DFT results

Q: What does PBE give for Au₃CsO₂ in P-3m1, #164?
A: The hole effective mass mh* harmonically averaged over directions is 0.634 mₑ.

Task: estimate the MACE-MPA-0 (machine-learned potential) result for CuSmBiO₄ in I4mm, #107.
Answer: Voigt–Reuss–Hill shear modulus 47.60 GPa, Young's modulus (Voigt–Reuss–Hill average) 123.0 GPa, elastic tensor component C11 225.9 GPa, elastic tensor component C12 131.7 GPa, elastic tensor component C13 57.31 GPa and elastic tensor component C33 89.03 GPa

Task: estimate the rigid-ion Morse (force field) result for MgO in Fm-3m (+3% uniaxial strain along [111], other dimensions held).
Answer: elastic strain energy 8.034 meV per atom and uniaxial stress (tension positive) 8.882 GPa

Measurements on Cu (Fm-3m) find a C44 of 75.4 GPa (at room temperature, by averaging published measurements, on single crystals), a Poisson's ratio of 0.33 (fcc, approximate), a longitudinal speed of sound of 4.76 km/s (polycrystal, 295 K), a transverse speed of sound of 2.33 km/s (polycrystal) and a Debye temperature of 310 K (fcc, X-ray diffraction).
Task: estimate the PBEsol result for fcc copper.
Answer: elastic tensor component C44 89.29 GPa, isotropic Poisson ratio (VRH) 0.343, longitudinal acoustic velocity (polycrystalline average) 5.109 km s⁻¹, polycrystalline transverse sound velocity 2.501 km s⁻¹ and θD^el 370.0 K

Q: What does SevenNet-0 (machine-learned potential) give for TiHfPb₂Se₆ in Pmm2, #25 (remark: without LO-TO splitting)?
A: The ω_max(Γ) is 382 cm^-1.

Task: estimate the MACE-MPA-0+D3(BJ) (machine-learned potential) result for Ga4Te2SeS in P3m1.
Answer: lowest zone-center optical phonon frequency (negative if imaginary) 13.96 cm^-1

Task: estimate the PBEsol result for Lu2AsBi in R-3m.
Answer: computed band gap 0.00 eV

Q: What does PET-MAD-S 1.6 (machine-learned potential) give for AlGa₃N₄ in Cm, #8 (ordered, space group Cm, 42% unlike pairs)?
A: The ΔHf is -0.92 eV/atom.

Experiment gives SiC (P63mc) a = 3.079, c = 20.147 Å (8H1 (ccch stacking)). Experiment gives SiC (α, P63mc) a density of 3.2 g/cm³ (ceramic, sintered).
Q: What does PBE give for 8H-silicon carbide in P6₃mc, #186?
A: The unit cell dimension a is 3.102 Å, the unit-cell edge length c is 20.29 Å, the calculated density is 3.151 g/cm³ and the average nearest-neighbor distance is 1.899 Å.

Task: estimate the GW (G0W0 from PBEsol) result for H2HgSiO4 in Pm.
Answer: computed band gap 2.20 eV

Task: estimate the PBEsol result for CrMo₅Zr₂N₈ in P2/m, #10 (under 9 GPa pressure).
Answer: atomic volume 9.8 A^3/atom

Q: What does SevenNet-0 (machine-learned potential) give for CuCoAl2 in Fm-3m (remark: without LO-TO splitting)?
A: The ω_max(Γ) is 257 cm^-1.

Q: What does r²SCAN give for CuO in Fm-3m?
A: The DOS within ~0.2 eV of EF is 0.720 states/eV per atom and the average electron speed at the Fermi level is 4.705 10⁵ m/s.

Task: estimate the PBEsol result for a sheet of Sn2GeS6 (on the lattice of Sn2GeSe6).
Answer: computed band gap 1.22 eV

In the lab, LuPO4 (I41/amd) shows an optical gap of 8.6 eV (host exciton creation energy).
Task: estimate the HSE06@PBE result for zircon-type LuPO4 in I41/amd.
Answer: computed lowest direct band-gap energy E_dir 7.996 eV

Task: estimate the GFN1-xTB (tight binding) result for Sn₂Pb₆Se₃Te₅ in Amm2, #38 ((001)-plane biaxial strain: +1%).
Answer: atomic volume 27.9 A^3/atom

Task: estimate the MACE-MPA-0 (machine-learned potential) result for CoZnTe₂ in Pmmm, #47.
Answer: atomic volume 21.1 A^3/atom

Q: What does r²SCAN give for Sn₂AuCu₅ in Amm2, #38?
A: The atomic volume is 15.1 A^3/atom.

Q: What does LDA give for GaIn₃O₆ in R3, #146?
A: The average electron effective mass is 0.14 mₑ.

Task: estimate the rev-vdW-DF2 result for Zr₄SSe₆Te in P3m1, #156 ((0001)-plane biaxial strain: +1%).
Answer: DOS within ~0.4 eV of EF 0.167 states/eV per atom

Q: What does r²SCAN give for a two-dimensional structure of platinum diselenide (remark: without LO-TO splitting)?
A: The ω_max(Γ) is 232 cm^-1.

As measured, PdTe2 (P-3m1) has a volume of 23.90 Å³/atom (113 K, diffraction).
Q: What does PBEsol give for merenskyite (palladium ditelluride)?
A: The atomic volume is 24.4 A^3/atom.

Q: What does PET-OMat-S (machine-learned potential) give for Ti₂HfBa₃O₉ in Pmm2, #25 ((100)-plane biaxial strain: +2.4%)?
A: The atomic volume is 14.4 A^3/atom.

Q: What does CHGNet 0.3.0 (machine-learned potential) give for GeSi₂O₆ in C222, #21 (uniaxial [010] strain of +3%)?
A: The elastic strain energy is 3.276 meV per atom and the uniaxial stress (tension positive) is 2.427 GPa.

Task: estimate the LDA result for a two-dimensional structure of YCI (+1.5% in-plane uniaxial strain perpendicular to the shortest lattice vector).
Answer: in-plane lateral strain -0.149 %

Q: What does TASK give for CdZnSeTe in I-4m2?
A: The computed band gap is 1.53 eV.

Task: estimate the CHGNet 0.3.0 (machine-learned potential) result for ZnSbBiS in P4/nmm, #129 (under 3 GPa pressure).
Answer: atomic volume 23.8 A^3/atom

Q: What does PBEsol give for Mg₅CoO₆ in P3m1, #156?
A: The largest local magnetic moment (spin contribution) is 2.510 μB.

Task: estimate the PBE result for Al₄NbTa₃ in I4/mmm, #139.
Answer: ΔHf -0.24 eV/atom

Q: What does PBE+U give for Fe₄Ag₃RbF₁₂ in Pm, #6?
A: The largest local magnetic moment (spin contribution) is 3.770 μB.

Task: estimate the PBE result for GaInO₃ II (under 6 GPa pressure).
Answer: hole effective mass mh* harmonically averaged over directions 1.524 mₑ

Q: What does HSE06@PBE give for In₂AsAlN₄ in Pm, #6?
A: The computed band gap is 1.03 eV.